hexagonal Ca1 Sn1 Zn1 (P63mc, hexagonal) / PBEsol (remark: without LO-TO splitting) / ω_max(Γ) 223 cm-1
cubic Bi1 La1 Ni1 (F-43m, cubic), under +1.2% shear between [001] and [110] / HISS+SOC (remark: without LO-TO splitting) / ω_max(Γ) 141 cm-1
monoclinic Ge2 Pb1 Si1 (C2/m, monoclinic), under uniaxial strain of +3% in the [010] direction / PET-OMat-S (machine-learned potential) (remark: without LO-TO splitting) / ω_max(Γ) 345 cm-1
β-niobium monohydride / PET-OMAD-S (machine-learned potential) (remark: without LO-TO splitting) / ω_max(Γ) 1575 cm-1
Ir3Pb2Al (P4/mmm), on the lattice of Ir3Ga2Al / r2SCAN (remark: without LO-TO splitting) / ω_max(Γ) 408 cm-1
tetragonal Cs1 F5 Sn2 (I4/mmm, tetragonal) / PET-MAD-S 1.6 (machine-learned potential) (remark: without LO-TO splitting) / ω_max(Γ) 247 cm-1
InGaO3 (Cmc21) / HSE06+D3(BJ) (remark: without LO-TO splitting) / ω_max(Γ) 742 cm-1
rhombohedral Al1 As2 Ga2 Sb5 (R3m, rhombohedral) / r2SCAN (remark: without LO-TO splitting) / ω_max(Γ) 328 cm-1
tetragonal Mo4 N3 (I4/mmm, tetragonal) / PBEsol (remark: without LO-TO splitting) / ω_max(Γ) 623 cm-1
monoclinic Ge2 S5 Sb1 Sc1 (Cm, monoclinic) / PBEsol (remark: without LO-TO splitting) / ω_max(Γ) 289 cm-1
Mg2Sc2Ni (I4/mmm) / r2SCAN (remark: without LO-TO splitting) / ω_max(Γ) 282 cm-1
monoclinic Hf1 Ni1 S4 Zr1 (Cm, monoclinic), under biaxial strain of +1% in the (001) plane / PET-OMat-S+D3(BJ) (machine-learned potential) (remark: without LO-TO splitting) / ω_max(Γ) 390 cm-1
rhombohedral B1 Cl2 K1 Se3 Zn2 (R32, rhombohedral) / N12 (remark: without LO-TO splitting) / ω_max(Γ) 738 cm-1
cubic Cd7 Sn1 (Fm-3m, cubic) / r2SCAN (remark: without LO-TO splitting) / ω_max(Γ) 130 cm-1
tetragonal Bi1 F5 O1 Rb2 (I4mm, tetragonal) / PBE0 (remark: without LO-TO splitting) / ω_max(Γ) 702 cm-1
tetragonal Ti1 V1 W1 (P4/nmm, tetragonal) / PBEsol (remark: without LO-TO splitting) / ω_max(Γ) 278 cm-1
trigonal Pt5 S3 Se5 Te2 (P3m1, trigonal) / r²SCAN+D3(BJ) (remark: without LO-TO splitting) / ω_max(Γ) 312 cm-1
rhombohedral As6 Ga5 In3 P2 (R3m, rhombohedral), external pressure of 3 GPa / r2SCAN (remark: without LO-TO splitting) / ω_max(Γ) 377 cm-1
rhombohedral C2 Li1 Lu1 O6 (R-3, rhombohedral) / r²SCAN+D4 (remark: without LO-TO splitting) / ω_max(Γ) 1450 cm-1
rhombohedral thallium bismuth telluride (TlBiTe2) (R3m, rhombohedral) / r2SCAN (remark: without LO-TO splitting) / ω_max(Γ) 118 cm-1
orthorhombic dicalcium cuprate (Ca2CuO3) (Immm, orthorhombic), under biaxial strain of +2% in the (100) plane / PBEsol (remark: without LO-TO splitting) / ω_max(Γ) 584 cm-1; vs lab value: unstrained Ca2CuO3 (Immm): highest zone-centre phonon = 670 cm⁻¹ (powder, FTIR transmission)
tetragonal In1 Ni1 Si2 Y1 (I-4m2, tetragonal) / HSE06 (remark: without LO-TO splitting) / ω_max(Γ) 470 cm-1
trigonal Ag2 Cu2 P4 Sr3 (P-3m1, trigonal) / PET-OMat-S (machine-learned potential) (remark: without LO-TO splitting) / ω_max(Γ) 310 cm-1
hexagonal Ni1 Sn1 (P63/mmc, hexagonal) / optB88-vdW (remark: without LO-TO splitting) / ω_max(Γ) 267 cm-1
monoclinic As1 Ga5 Sb4 (Cm, monoclinic) / PBEsol (remark: without LO-TO splitting) / ω_max(Γ) 244 cm-1
TiAs2S6 (R3), +0.75% biaxial strain in the (0001) plane / rVV10 (remark: without LO-TO splitting) / ω_max(Γ) 366 cm-1
monoclinic C3 Pb1 Si3 Sn1 (Pm, monoclinic) / PBEsol (remark: without LO-TO splitting) / ω_max(Γ) 840 cm-1
orthorhombic Se5 Zr1 (Cmcm, orthorhombic), under uniaxial strain of -0.8% in the [001] direction / PET-OMAD-S+D3(BJ) (machine-learned potential) (remark: without LO-TO splitting) / ω_max(Γ) 300 cm-1
V5Pt (Cmmm) / r2SCAN (remark: without LO-TO splitting) / ω_max(Γ) 299 cm-1
Au2InAlTe4 (I-4) / r2SCAN (remark: without LO-TO splitting) / ω_max(Γ) 291 cm-1
CaZnSSe (P-4m2) / r²SCAN+D4 (remark: without LO-TO splitting) / ω_max(Γ) 339 cm-1
open-framework silicon (Si24), under biaxial strain of -1% in the (010) plane / SevenNet-0 (machine-learned potential) (remark: without LO-TO splitting) / ω_max(Γ) 435 cm-1; vs lab value: unstrained Si (Fd-3m): highest zone-centre phonon = 520 cm⁻¹ (Raman scattering)